Calculated properties

With optB88-vdW, we obtain for the hafnium zirconium lithium nitride Hf2ZrLiN (P4/mmm, tetragonal) a near-Fermi-level density of states (DOS, window half-width ≈ 0.2 eV) of 0.564 states/eV per atom. With DFT (PBEsol), we obtain for the palladium platinum hydride PdPtH6 (R-3, rhombohedral) (+1.6% biaxial strain in the (10-10) plane, other dimensions held) a near-Fermi-level density of states (DOS, window half-width ≈ 0.2 eV) of 0.132 states/eV per atom, an E_strain of 1.166 meV atom⁻¹ and a ⟨σ∥⟩ (tension positive) of 1.389 GPa. Calculations on Ir5Tl intermetallic (Cmmm, orthorhombic) with PBEsol+SOC yield a near-Fermi-level density of states (DOS, window half-width ≈ 0.2 eV) of 1.081 states/eV per atom. Experimentally, unstrained Ti (P63/mmc) has a plasma energy of 2.52 eV (Drude fit by eye to infrared optical constants). Calculations on alpha-titanium (P6_3/mmc, hexagonal) (+1.5% biaxial strain in the (10-10) plane) with DFT (PBEsol) yield a near-Fermi-level density of states (DOS, window half-width ≈ 0.2 eV) of 1.169 states/eV per atom, an average Fermi velocity of 2.652 10⁵ m/s, an orientationally averaged unscreened plasma frequency of 3.842 eV, a mean ρ0 × λ over crystal directions of 11.45 10⁻¹⁶ Ω m², an E_strain of 4.333 meV atom⁻¹ and a ⟨σ∥⟩ (tension positive) of 2.682 GPa.